Task: estimate the DFT-r2SCAN result for Y(HCO2)3 in R3m.
Answer: total magnetic moment per atom 0.00 μB per atom

Q: What does r2SCAN+rVV10 give for La2PdSe4 in Pna2_1, no. 33?
A: The total magnetic moment per atom is 0.00 μB per atom.

Task: estimate the r2SCAN+rVV10 result for TbBi2O4I in P4/mmm, no. 123 (remark: 4f moments left out).
Answer: total magnetic moment per atom 0.00 μB per atom

Task: estimate the HSEsol result for NaAuBe2As2 in P-3m1, no. 164.
Answer: total magnetic moment per atom 0.00 μB per atom

Q: What does DFT-r2SCAN give for Tl2LuYO4 in P3m1, no. 156?
A: The total magnetic moment per atom is 0.00 μB per atom.

Task: estimate the r2SCAN+rVV10 result for LaH2Br in R-3m, no. 166.
Answer: total magnetic moment per atom 0.00 μB per atom

Task: estimate the DFT-r2SCAN result for α-Mg3Bi2 in P-3m1, no. 164.
Answer: total magnetic moment per atom 0.00 μB per atom

Task: estimate the DFT-r2SCAN result for V5B2As in I4/mcm, no. 140.
Answer: total magnetic moment per atom 0.00 μB per atom

Task: estimate the DFT-r2SCAN result for Gd2Fe9Al8 in R-3m, no. 166.
Answer: total magnetic moment per atom 0.21 μB per atom

Task: estimate the r2SCAN+rVV10 result for K3AgCu2O6 in P-1.
Answer: total magnetic moment per atom 0.00 μB per atom

Task: estimate the DFT-PBE result for 2H-YCuO2.
Answer: total magnetic moment per atom 0.00 μB per atom

Q: What does DFT-r2SCAN give for Fe2CoGa in F-43m, no. 216?
A: The total magnetic moment per atom is 1.60 μB per atom.
Experimentally, Fe2CoGa (L2_1, Fm-3m) has a saturation moment per atom of 1.27 μB.

Task: estimate the r2SCAN+U result for Mn2Mo3O8 in R3m, no. 160.
Answer: total magnetic moment per atom 0.00 μB per atom

Q: What does DFT-PBE give for ordered Ge0.5Si0.5O2 in P3_121, no. 152?
A: The total magnetic moment per atom is 0.00 μB per atom.

Q: What does DFT-PBE give for La3Se4 in I-43d, no. 220?
A: The total magnetic moment per atom is 0.00 μB per atom.

Q: What does rev-vdW-DF2 give for NaNbOBr4 in C2, no. 5?
A: The total magnetic moment per atom is 0.00 μB per atom.

Q: What does DFT-r2SCAN give for SnSb2 in P-3m1, no. 164?
A: The total magnetic moment per atom is 0.00 μB per atom.

Task: estimate the DFT-r2SCAN result for W2Ru5B3 in Cmc21.
Answer: total magnetic moment per atom 0.00 μB per atom

Task: estimate the DFT-r2SCAN result for Fe3Co3Si2 in P-4m2.
Answer: total magnetic moment per atom 1.38 μB per atom
In experiments on Fe1.5Co1.5Si (alloy, Fm-3m), the saturation moment per atom is 1.405 μB (1.8 K, SQUID magnetometry).

Q: What does DFT-PBE give for SrPdPF in P4/nmm, no. 129?
A: The total magnetic moment per atom is 0.00 μB per atom.

Q: What does r2SCAN+rVV10 give for Ta4C2PCl in P-3m1, no. 164?
A: The total magnetic moment per atom is 0.00 μB per atom.

Task: estimate the DFT-r2SCAN result for Sr2V2O7 in C2/m, no. 12.
Answer: total magnetic moment per atom 0.00 μB per atom

Q: What does HSEsol give for CsAuTe in Pnma, no. 62?
A: The total magnetic moment per atom is 0.00 μB per atom.

Task: estimate the r2SCAN+D4 result for Si3H(NH2)NCl7 in P1, no. 1.
Answer: total magnetic moment per atom 0.00 μB per atom